{"formula": "trigonal tin platinum selenide SnPtSe4", "sg": "P-3m1, #164", "xc": "r2SCAN+D3(BJ)", "a-axis length [Å]": 3.773, "cell length c [Å]": 22.89}
{"formula": "orthorhombic cesium platinum nickel selenide Cs2Pt2NiSe4", "sg": "Fmmm, #69", "case": "neutral Cs-site vacancy, supercell of 36 atoms", "xc": "r2SCAN+rVV10", "calculated largest eigenvalue gap in the neighborhood of the Fermi level [eV]": 0.943, "calculated E_gap (HOMO-LUMO) [eV]": 0.000}
{"formula": "Ag5Cu3", "sg": "I4mm", "xc": "GGA-PBEsol", "heat of formation [eV atom⁻¹]": 0.07}
{"formula": "Sr3Si2As4", "sg": "C2/c", "case": "(001) surface, 6.2 Å film", "xc": "LDA", "electron affinity [eV]": 3.10}
{"formula": "monoclinic rubidium calcium zinc selenide Rb2CaZn2Se4", "sg": "C2/m, #12", "xc": "GGA-PBEsol", "lowest zone-center optical phonon frequency (negative if imaginary) [cm-1]": 55.87}
{"formula": "monoclinic CaPdAu intermetallic", "sg": "C2/m, #12", "case": "neutral Ca-site vacancy, supercell of 36 atoms", "xc": "GGA-PBEsol", "N(E) within ~0.4 eV of EF [states/eV per atom]": 0.370}
{"formula": "trigonal scandium iridium antimonide Sc6IrSb2", "sg": "P31m, #157", "case": "neutral Sb-site vacancy, supercell of 27 atoms", "xc": "r2SCAN+SOC", "N(E) within ~0.4 eV of EF [states/eV per atom]": 1.032}
{"formula": "tetragonal Ta2Ru intermetallic", "sg": "I4/mmm, #139", "case": "(001) surface plane, film 19.3 angstroms in thickness", "xc": "r²SCAN", "specific surface energy [J m⁻²]": 3.87}
{"formula": "tetragonal YPd5Al intermetallic", "sg": "P4/mmm, #123", "case": "Ag atom occupying a Pd lattice site (12-fold site), sublattice concentration 1/20", "xc": "optPBE-vdW", "remark": "doubtful: it includes the strain energy of another functional's geometry", "substitution energy [eV]": 0.48}
{"formula": "MgPd2Cu", "sg": "C2/m", "case": "Co substituting for Cu, 1 in 8", "xc": "GGA-PBEsol", "a-axis length [Å]": 5.865, "lattice parameter b [Å]": 5.868, "cell length c [Å]": 7.149, "average nearest-neighbor distance at the 14-coordinate dopant site [Å]": 2.808, "relative change in mean atomic volume [%]": 0.102}
{"formula": "monoclinic platinum telluride PtTe2", "sg": "C2/m, #12", "case": "nanosheet, N = 3 layers", "xc": "r2SCAN+D3(BJ)", "WF [eV]": 4.48, "experiment": "PtTe2 (1T, P-3m1): work function 4.65 eV (single crystal, (001) face, ultraviolet photoelectron spectroscopy)"}
{"formula": "cubic TlAt", "sg": "Fm-3m, #225", "case": "(001) surface plane, film 3.5 angstroms in thickness", "xc": "PET-MAD-S 1.6 (machine-learned potential)", "specific surface energy [J m⁻²]": 0.13}
{"formula": "tetragonal CoNi2Cu intermetallic", "sg": "P4/mmm, #123", "case": "(110) surface plane, film 7.0 angstroms in thickness", "xc": "EAM (force field)", "specific surface energy [J m⁻²]": 1.82}
{"formula": "tetragonal TiAu2 intermetallic", "sg": "I4/mmm, #139", "case": "W atom occupying an Au lattice site, sublattice concentration 1/18", "xc": "r²SCAN", "substitution energy [eV]": 1.78}
{"formula": "Sr3VSi2O8", "sg": "P-3m1", "case": "neutral Si vacancy, 42-atom cell", "xc": "GGA-PBEsol", "total spin magnetic moment of the cell [μB]": 5, "maximum local spin moment [μB]": 1.202}
{"formula": "Ca4Pd2N", "sg": "I4/mmm", "case": "(100) surface, 11.7 Å film", "xc": "vdW-DF2", "remark": "doubtful: the k-mesh, or the interpolation on it, may be too coarse", "N(E) within ~0.2 eV of EF [states/eV per atom]": 0.439}
{"formula": "tetragonal MgMnAu2 intermetallic", "sg": "P4/mmm, #123", "case": "(110) surface plane, film 11.3 angstroms in thickness", "xc": "HSE06", "N(E) within ~0.2 eV of EF [states/eV per atom]": 0.294, "spin polarization P close to the Fermi level [%]": -10.44, "maximum local spin moment [μB]": 4.549}
{"formula": "orthorhombic Mg2GeO4", "sg": "Imma, #74", "xc": "AK13", "calculated largest eigenvalue gap in the neighborhood of the Fermi level [eV]": 4.686, "calculated E_gap (HOMO-LUMO) [eV]": 4.686, "experiment": "Mg2GeO4 (spinel, Fd-3m): optical gap 5.1 eV (film, spectroscopic ellipsometry)"}
{"formula": "tetragonal palladium mercury arsenide Pd5HgAs", "sg": "P4/mmm, #123", "case": "Co atom occupying a Pd lattice site (12-fold site), sublattice concentration 1/20", "xc": "r²SCAN", "remark": "doubtful", "N(E) within ~0.4 eV of EF [states/eV per atom]": 0.364, "spin polarization P close to the Fermi level [%]": -6.61}
{"formula": "monoclinic calcium iridium gallium oxide Ca2IrGaO6", "sg": "C2/m, #12", "xc": "rMS-RPBEl", "N(E) within ~0.4 eV of EF [states/eV per atom]": 0.391, "spin polarization P close to the Fermi level [%]": -51.24, "maximum local spin moment [μB]": 1.071}
{"formula": "monoclinic lanthanum niobium oxide LaNbO4", "sg": "P2/c, #13", "case": "(010) surface plane, film 17.0 angstroms in thickness", "xc": "HSE06", "calculated band-gap energy [eV]": 5.01, "experiment": "bulk LaNbO4 (monoclinic fergusonite, C2/c): band gap 4.35 eV (powder, UV-vis diffuse reflectance)"}
{"formula": "YSc2AlInN5", "sg": "C2/m", "xc": "SevenNet-0 (machine-learned potential)", "bulk modulus B0 [GPa]": 186}
{"formula": "orthorhombic barium magnesium fluoride BaMgF4", "sg": "Cmc21, #36", "xc": "HSE06", "mean atomic volume [A^3/atom]": 14.8, "experiment": "volume 14.47 Å³/atom (150 K, diffraction)"}
{"formula": "Fe3Pt2Ni5", "sg": "P4/mmm", "case": "(110) surface, 7.3 Å film", "xc": "HSE06", "remark": "doubtful: it includes the strain energy of another functional's geometry", "specific surface energy [J m⁻²]": 1.82}
{"formula": "monoclinic MgZr3Pt2PdIn2", "sg": "Cm, #8", "case": "neutral native Zr interstitial, supercell of 27 atoms", "xc": "EV93", "N(E) within ~0.4 eV of EF [states/eV per atom]": 0.566}
{"formula": "chalcopyrite MgGeP2", "case": "Zr atom occupying a Mg lattice site, sublattice concentration 1/10", "xc": "rMGGAC", "total spin magnetic moment of the cell [μB]": 1.998, "maximum local spin moment [μB]": 0.846}
{"formula": "La5Ga4Al", "sg": "P4/mmm", "case": "(101) surface, 10.9 Å film", "xc": "GGA-PBEsol", "N(E) within ~0.2 eV of EF [states/eV per atom]": 0.801}
{"formula": "TaAs", "sg": "P63/mmc", "case": "(10-10) surface, 14.4 Å film", "xc": "r2SCAN+SOC", "N(E) within ~0.2 eV of EF [states/eV per atom]": 0.518}
{"formula": "monoclinic Y2Cu2Ga intermetallic", "sg": "C2/c, #15", "case": "(100) surface plane, film 9.1 angstroms in thickness", "xc": "optPBE-vdW", "remark": "doubtful: it includes the strain energy of another functional's geometry", "specific surface energy [J m⁻²]": 1.20}
{"formula": "Y6Ge2As3Se", "sg": "P-1", "case": "neutral B interstitial, 36-atom cell", "xc": "SG4", "N(E) within ~0.4 eV of EF [states/eV per atom]": 0.284}
{"formula": "orthorhombic hafnium iron phosphide HfFeP", "sg": "Pnma, #62", "case": "As atom occupying a P lattice site, sublattice concentration 1/8", "xc": "r²SCAN", "N(E) within ~0.4 eV of EF [states/eV per atom]": 0.623}
{"formula": "monoclinic SrY2Ni4Ga2 intermetallic", "sg": "C2/m, #12", "case": "(010) surface plane, film 4.1 angstroms in thickness", "xc": "MACE-MPA-0 (machine-learned potential)", "specific surface energy [J m⁻²]": 1.13}